DFT results

According to PBE, BaCaZr2O6 [No. 38] has a cell volume per atom of 14.8 Å3/atom.
According to PBE, Hf2TaNbC4 [C2/m] has a cell volume per atom of 11.8 Å3/atom.
At the PET-OMAD-S (machine-learned potential) level, W3Ti2 [Fmmm] shows a cell volume per atom of 15.9 Å3/atom.
According to PBE, hexagonal MnNiGe [P63/mmc] has a cell volume per atom of 12.7 Å3/atom.
According to PET-OMat-S (machine-learned potential), Li2GaScO4 [No. 12] has a cell volume per atom of 9.8 Å3/atom.
At the PBE level, MgCdSe2 [No. 156] (+0.75% biaxial strain in the (11-20) plane) shows a cell volume per atom of 28.4 Å3/atom.
According to PET-OMat-S (machine-learned potential), α-LiGaO2 (-0.5% uniaxial strain along [0001]) has a cell volume per atom of 9.1 Å3/atom. Experiment gives unstrained LiGaO2 (Pna21) a volume of 10.75 Å³/atom (diffraction).
At the rev-vdW-DF2 level, Ge2C3 [No. 160] shows a cell volume per atom of 11.4 Å3/atom.
According to PBEsol, InGaAl2S6 [No. 164] has a cell volume per atom of 19.6 Å3/atom.
According to PBE, KLiO [No. 139] has a cell volume per atom of 20.3 Å3/atom.
At the GFN1-xTB (tight binding) level, Ga2PAs [No. 35] (-2% uniaxial strain along [100]) shows a cell volume per atom of 23.0 Å3/atom.
According to LDA, C14 TiMn2 (-0.75% biaxial strain in the (0001) plane) has a cell volume per atom of 11.7 Å3/atom. Experiment gives unstrained TiMn2 (P63/mmc) a volume of 13.38 Å³/atom (diffraction).
At the rigid-ion Morse (force field) level, gahnite (ZnAl2O4) (-2.4% biaxial strain in the (001) plane) shows a cell volume per atom of 9.2 Å3/atom. Experimentally, unstrained ZnAl2O4 (Fd-3m) has a volume of 9.44 Å³/atom (diffraction).
According to rVV10, Mn2AsBr [No. 156] has a cell volume per atom of 23.5 Å3/atom.
At the PET-OMat-S (machine-learned potential) level, TiCrC2 [No. 166] (+1% biaxial strain in the (0001) plane) shows a cell volume per atom of 9.4 Å3/atom.
At the r²SCAN level, pyrochlore La2Ti2O7 [No. 227] shows a cell volume per atom of 12.9 Å3/atom. When La2Ti2O7 (P21) is measured, the volume is 12.65 Å³/atom (diffraction).